At the DFT (r2SCAN) level, tetragonal CrB shows an average volume per atom of 8.2 Å3/atom. When CrB (Cmcm) is measured, the volume is 8.55 Å³/atom (diffraction).